Calculated properties

Experimentally, unstrained RuSi (P213) has a band gap of 0.26 eV (electrical transport). With PBEsol, we obtain for FeSi-type RuSi in P213 (+2.4% uniaxial strain along [110]) (remark: doubtful: the gap is so narrow that the bands may be crossed or inverted) a computed smallest direct gap of 0.275 eV. With B3PW91, we obtain for CsBiTe2 in R3m a computed smallest direct gap of 2.275 eV. Experiment gives Cu2HgGeS4 (high-temperature orthorhombic, Pmn21) a band gap of 1.6 eV. Calculations on stannite Cu2HgGeS4 with HSE06 yield a computed smallest direct gap of 1.178 eV. Measurements on N2 (Pa-3) find an optical gap of 8.5 eV (film, 6 K, VUV absorption). Calculations on N in P6_3/mmc ((0001) biaxial strain, ε = +2%) with HSE06+D3 yield a computed smallest direct gap of 9.387 eV. With HSEsol, we obtain for GePBr in P6_3mc (under an applied pressure of 1 GPa) a computed smallest direct gap of 1.510 eV. With HSE06, we obtain for MgLa2ZrO6 in R-3 a computed smallest direct gap of 6.170 eV and a median energy of the optical transitions of 10.29 eV. With HSE06+D3(BJ), we obtain for CH3Cl in P2_1/c a computed smallest direct gap of 6.880 eV and a hole mass (harmonic mean over directions) of 2.883 m_e. Calculations on Bi2O2Te in I4/mmm (+0.5% uniaxial strain along [110]) with MN12-SX yield a computed smallest direct gap of 1.711 eV. Calculations on Hf2FePtSb2 in I-42d ((001) biaxial strain, ε = +2.4%) with r2SCAN yield a computed smallest direct gap of 1.131 eV. With WC, we obtain for YAlO2S in P4mm a computed smallest direct gap of 3.266 eV. Calculations on Cs2GeF2Br2Cl2 in Fmmm with BLYP yield a computed smallest direct gap of 2.612 eV. With PBE0, we obtain for ordered CdS0.25Se0.25Te0.5 in I-42m a computed smallest direct gap of 2.031 eV and a median energy of the optical transitions of 6.195 eV. With GW (G0W0@r²SCAN), we obtain for C6H4N2Se in P2_1/c a computed smallest direct gap of 5.708 eV. Experiment gives BaSi2 (Pnma) a smallest direct gap of 1.39 eV (film, 500 nm, 295 K, direct absorption edge from photocurrent spectrum). With GW (G0W0@r²SCAN), we obtain for BaSi2 in P4332 (+2.4% biaxial strain in the (001) plane) (remark: doubtful) a computed smallest direct gap of 0.327 eV. As measured, GaS (P63/mmc) at ambient pressure has a smallest direct gap of 3.05 eV. Calculations on beta-GaS (under an applied pressure of 4 GPa) with DD-PBE0 yield a computed smallest direct gap of 2.638 eV. In experiments on unstrained Sb2S3 (Pnma), the smallest direct gap is 1.72 eV (single crystal, optical absorption). With rev-vdW-DF2, we obtain for stibnite Sb2S3 in Pnma (+0.75% axial strain in the [001] direction) a computed smallest direct gap of 1.236 eV. With LDA, we obtain for Ba2HfO4 in I4/mmm (under an applied pressure of 15 GPa) a computed smallest direct gap of 3.402 eV. With M05, we obtain for PbZn3SSe3 in P3m1 a computed smallest direct gap of 2.953 eV. Calculations on ordered Hg0.5Mg0.5Se0.5Te0.5 in R3m with HSEsol yield a computed smallest direct gap of 0.633 eV. Calculations on antifluorite K2O in Fm-3m with HSE06 yield a computed smallest direct gap of 3.585 eV, a shear modulus (Hill average) of 14.18 GPa, a Young's modulus (Hill average) of 36.92 GPa, an elastic constant C11 of 67.80 GPa, an elastic constant C12 of 12.76 GPa and an elastic constant C44 of 8.78 GPa. Calculations on Pb2GeSiP4 in I-4 with r2SCAN yield a computed smallest direct gap of 0.518 eV. Calculations on SnGe11Si2 in R3m (under an applied pressure of 4 GPa) with GW (G0W0@HSE06) (remark: doubtful) yield a computed smallest direct gap of 0.767 eV. Calculations on ordered SrCaSi0.5Ge0.5 in Imma with HSE06 yield a computed smallest direct gap of 1.002 eV. Calculations on KNaCu2TeSe in P-3m1 with HSEsol yield a computed smallest direct gap of 0.768 eV. Calculations on C4H10N2O2 in Pnma ((100) biaxial strain, ε = -0.8%) with revPBE0 yield a computed smallest direct gap of 7.013 eV. Experiment gives unstrained Ca3SiO (Imma) a band gap of 0.87 eV (powder, diffuse reflectance). With HSEsol, we obtain for Ca3SiO in Imma (+2% axial strain in the [100] direction) a computed smallest direct gap of 0.488 eV. When unstrained YVO4 (I41/amd) is measured, the band gap is 3.8 eV. Calculations on scheelite-type YVO4 (-1.5% axial strain in the [001] direction) with TM yield a computed smallest direct gap of 3.039 eV. Calculations on wolframite-type InVO4 ((100) plane strained biaxially by +2%, remaining dimensions unchanged) with PBE0 yield a computed smallest direct gap of 3.647 eV. Calculations on CH3N3O2Se in P-1 with rVV10 yield a computed smallest direct gap of 3.010 eV. With B3LYP, we obtain for YGe3O6H3 in R3m (using the ScGe3O6H3 cell parameters) a computed smallest direct gap of 3.829 eV. Calculations on SrPdBr6 in R-3 (-1% axial strain in the [1-100] direction) with DD-r²SCANH yield a computed smallest direct gap of 2.126 eV. Calculations on CTe2 in Pbcn (+1.6% biaxial strain in the (001) plane) with HSE06+D3 yield a computed smallest direct gap of 1.721 eV, a hole mass (harmonic mean over directions) of 0.537 m_e, an energy relative to the unstrained cell of 0.386 meV/atom and a mean in-plane stress, positive in tension of 0.103 GPa.